First-principles data

monoclinic InTlCl2F4 (C2/m, no. 12); PET-MAD-S 1.6 (machine-learned potential); volume 17.8 Å³/atom
orthorhombic AgSbSe2 (Pnma, no. 62); r2SCAN; volume 27.3 Å³/atom
MAX-phase GaTa2C, +2.4% uniaxial strain along [1-100]; HSE06; volume 14.3 Å³/atom
anti-NiAs-type NbN, -0.5% biaxial strain in the (11-20) plane; HSE06; volume 10.4 Å³/atom; vs measured: unstrained NbN (P63/mmc): volume 10.55 Å³/atom (diffraction)
cubic BiIrTi (F-43m, no. 216); WC; volume 20.3 Å³/atom
orthorhombic AlIn4P4Sb (Imm2, no. 44), +0.75% uniaxial strain along [010]; HSE06; volume 26.3 Å³/atom
rhombohedral In4Cu2Ni (R-3m, no. 166), +3% biaxial strain in the (0001) plane; r2SCAN; volume 19.8 Å³/atom
monoclinic Cu2Au (C2/m, no. 12); r2SCAN; volume 13.5 Å³/atom
tetragonal Ag4Sc (I4/m, no. 87); MS0; volume 17.5 Å³/atom; vs measured: volume 17.58 Å³/atom (diffraction)
tetragonal Cu4ZrHfSc6 (I4/mmm, no. 139); HSE06; volume 19.5 Å³/atom
orthorhombic Zn2InBaGe (Imm2, no. 44); SevenNet-l3i5 (machine-learned potential); volume 24.3 Å³/atom
orthorhombic AlGaIn2Sb4 (Amm2, no. 38); r2SCAN; volume 32.1 Å³/atom
monoclinic SnAu2Zn (Pm, no. 6); r2SCAN; volume 19.6 Å³/atom
TaSi2C3 (P3m1), -1% uniaxial strain along [0001]; HSE06; volume 11.5 Å³/atom
cubic SnZrBa2O6 (Fm-3m, no. 225); HSE06; volume 14.3 Å³/atom
triclinic ZnCs3F6 (P-1, no. 2); r2SCAN; volume 20.6 Å³/atom